DFT results

ZrSi7C8 [Pm]; PBE (remark: doubtful); direction-averaged hole mass m_h (harmonic mean): 1.392 m_0
tetragonal ordered BaZr₀.₅Ti₀.₅O₃ [P4/mmm, tetragonal]; PBE; theoretical band-gap energy: 1.88 eV; vs lab value: BaZr0.5Ti0.5O3 (alloy, Pm-3m): band gap = 3.3 eV (diffuse reflectance)
trigonal zirconium disulfide (ZrS₂) [P3̄m1, trigonal]; r2SCAN+rVV10; theoretical smallest direct gap: 1.810 eV
orthorhombic Sr₂CaZr₃O₉ [Cmmm, orthorhombic]; LDA; density ρ: 5.119 g/cm^3; mean distance to the closest neighbouring atom: 2.176 Å; lattice parameter along the a axis: 5.798 Å; lattice constant b: 17.36 Å; c: 4.079 Å; mean bond length between the Zr site and its 6 nearest neighbours: 2.048 Å
GaYN2 [Pmc21]; PBE (remark: without LO-TO splitting); highest optical phonon frequency at Γ: 634 cm-1
CoGa3 [P42/mnm]; MS2; theoretical band-gap energy: 0.00 eV; vs lab value: band gap = 0 eV (tetragonal, a metal, no gap)
hexagonal Zn₂CrGaO₅ [P6₃/mmc, hexagonal]; r2SCAN; magnetic moment per atom: 0.33 Bohr magnetons per atom
cubic potassium tantalate (KTaO₃) [Pm3̄m, cubic], -1.5% uniaxial strain along [110]; MACE-MPA-0+D3(BJ) (machine-learned potential); E(ε) − E(0): 2.371 meV per atom; uniaxial normal stress (compression negative): -3.923 GPa
tetragonal TiBrCl [P4/nmm, tetragonal]; SCAN (remark: doubtful); direction-averaged hole mass m_h (harmonic mean): 3.415 m_0
tetragonal ordered Li₂Zr₀.₅Ti₀.₅SiO₅ [P4mm, tetragonal], +1.2% biaxial strain in the (001) plane; HSE06; theoretical smallest direct gap: 5.265 eV
hexagonal MoReS₄ [P6̄m2, hexagonal], on the lattice of MoReSe4; PBEsol; DOS within ~0.2 eV of E_F: 0.448 states/eV per atom; spin polarization P close to the Fermi level: 6.99 %; max. atomic spin moment m_s: 0.310 μB
tetragonal ordered SrHf₀.₅Zr₀.₅O₃ [P4/mbm, tetragonal]; PBE; density ρ: 6.381 g/cm^3; mean distance to the closest neighbouring atom: 2.201 Å; lattice parameter along the a axis: 5.799 Å; c: 8.373 Å
tetragonal ordered LiCl₀.₈Br₀.₂ [I4/mmm, tetragonal], at 8 GPa; PET-OMAD-S (machine-learned potential); lowest zone-center optical phonon frequency (negative if imaginary): 64.05 cm-1
trigonal ordered Cd₀.₅Zn₀.₅Se [P3m1, trigonal], +4.5% shear strain between [1-100] and [0001]; PBEsol; E(ε) − E(0): 2.686 meV per atom; shear component of the stress tensor: 0.752 GPa
L1₀-ordered AuAg, -1.5% uniaxial strain along [100]; MACE-MPA-0 (machine-learned potential) (remark: without LO-TO splitting); highest optical phonon frequency at Γ: 138 cm-1
A-lanthanum oxide, +1.5% biaxial strain in the (10-10) plane; PBEsol (remark: without LO-TO splitting); highest optical phonon frequency at Γ: 435 cm-1; vs lab value: unstrained La2O3 (P-3m1): highest zone-centre phonon = 408 cm⁻¹ (single crystal, Raman spectroscopy)
Ti2V2Si3Pd [Pm]; PBE; DOS within ~0.2 eV of E_F: 0.762 states/eV per atom
CdHgZnS3 [Imm2], +6.75% shear strain between [001] and [100]; Stillinger-Weber (force field); E(ε) − E(0): 10.52 meV per atom; shear component of the stress tensor: 2.287 GPa
tetragonal Mn₆ZnGeC₂ [P4/mmm, tetragonal], +0.5% uniaxial strain along [001]; LDA; lattice parameter along the a axis: 3.719 Å; c: 7.502 Å; density ρ: 7.871 g/cm^3; mean distance to the closest neighbouring atom: 2.012 Å; minimum first-shell coordination distance d_min of Zn: 2.629 Å; longest Zn–neighbour distance in the first coordination sphere: 2.693 Å
orthorhombic TiNb₃Ru₄ [Cmmm, orthorhombic], +1% uniaxial strain along [100]; PBEsol; DOS within ~0.2 eV of E_F: 1.030 states/eV per atom
δ-WN [P-6m2], +2.4% biaxial strain in the (0001) plane, other dimensions held; r2SCAN; DOS within ~0.2 eV of E_F: 0.516 states/eV per atom; ⟨v_F⟩: 6.960 10⁵ m/s; E(ε) − E(0): 29.53 meV per atom; average in-plane stress (σ_xx + σ_yy)/2 (tensile > 0): 18.66 GPa
Ba2GaFeO4F2 [I4/mmm], on the lattice of Ba2ScGaO4F2; LDA; magnetic moment per atom: 0.47 Bohr magnetons per atom
orthorhombic ordered Na₂S₀.₅Se₀.₅ [Amm2, orthorhombic]; r2SCAN; electron effective mass: 0.24 m_0
orthorhombic EuNi₂PbSn₃ [Pnma, orthorhombic]; PBE+U; volume: 22.1 A^3/atom